How well do first-principles methods describe Li2MgMn3O8 (P4332)?

Net moment. Calculations give 0.643 μB/atom with r2SCAN+U and 0.643 μB/atom with r2SCAN. In the lab it is 0.643 μB/atom (roughly, at 1.8 K, by magnetisation measurements, on a polycrystal).